Simulation summary

* LiSbOSe (#160): PBE+U calculated smallest direct gap 1.934 eV
* GeSi11 (Pmm2): r2SCAN (remark: without LO-TO splitting) highest zone-center phonon frequency 513 cm-1
* InPS$_{4}$ (#82), (100)-plane biaxial strain: +1.5%, cell clamped out of plane: MACE-MPA-0 (machine-learned potential) energy relative to the unstrained cell 1.527 meV/atom, mean in-plane stress, positive in tension 0.619 GPa
* Si5C7 (Amm2): LDA lowest optical phonon at the zone centre (negative if imaginary) -171.0 cm⁻¹
* ordered GeS$_{0.5}$Se$_{0.5}$, 2D slab, uniaxial ΔL/L$_{0}$ = +0.5% along the in-plane direction orthogonal to a shortest lattice vector: PBEsol lattice constant a 3.834 Å, mean distance to the nearest neighbour 2.440 Å, height between the outermost atoms 2.485 Å, shortest distance from S to its first shell of neighbours 2.366 Å, longest distance from S to its first shell of neighbours 2.526 Å, transverse strain in the plane -0.218 %
* Sr$_{2}$BiNbO$_{6}$ (strontium bismuth niobium oxide) (#25): PBEsol density 5.718 g/cm³, mean distance to the nearest neighbour 2.084 Å, lattice constant a 3.977 Å, lattice constant b 7.820 Å, lattice constant c 5.352 Å, mean distance from the Sr site to its 8 nearest neighbours 2.758 Å
* YLaCo$_{2}$Si$_{2}$ (yttrium lanthanum cobalt silicide) (#99), at 2 GPa: PBEsol change in volume -2.455 %
* B1 rubidium hydride, (001)-plane biaxial strain: +1.5%, cell clamped out of plane: PET-MAD-S 1.6 (machine-learned potential) (remark: without LO-TO splitting) highest zone-center phonon frequency 450 cm-1
* LiBGeO$_{4}$ (#82): r2SCAN volume 10.0 Å³/atom; vs experiment: volume 9.99 Å³/atom (diffraction)
* ordered Hf$_{0.5}$Ti$_{0.5}$O$_{2}$ (#115), constrained to the HfZrO$_{4}$ lattice: PBE mean distance to the nearest neighbour 2.013 Å, mean distance from the Ti site to its 4 nearest neighbours 1.994 Å
* NaAgTa$_{2}$O$_{6}$ (sodium silver tantalum oxide) (#146): MACE-MPA-0 (machine-learned potential) volume 12.4 Å³/atom
* GeSe$_{2}$ (germanium diselenide), 2D slab, constrained to the GeS$_{2}$ lattice: PBE+SOC calculated band gap 0.48 eV
* L10 NiPt (P4/mmm), spins ferromagnetic: LDA density of states within about 0.4 eV of the Fermi level 1.663 states/eV per atom, spin polarisation near the Fermi level -15.90 %, largest spin moment on one atom 0.337 μB; vs experiment: Ni0.5Pt0.5 (alloy, Fm-3m): ordered moment 0.28 μB (for Ni, magnetic diffuse neutron scattering)
* 3R-WS2 (R3m): PBE+D3(BJ) lattice constant a 3.156 Å, lattice constant c 18.10 Å, density 7.910 g/cm³, mean distance to the nearest neighbour 2.408 Å; vs experiment: a = 3.16, c = 18.45 Å (3R), density 7.73 g/cm³ (3R)
* MnAs (manganese arsenide) (#62), (001)-plane biaxial strain: -1%: PBEsol net magnetic moment 0.79 μB/atom; vs experiment: unstrained MnAs (phase not stated): saturation moment per atom 1.7 μB (low-temperature saturation value)
* D022 titanium trialuminide (#139): revPBE density of states within about 0.2 eV of the Fermi level 0.435 states/eV per atom, mean Fermi velocity 4.625 10⁵ m/s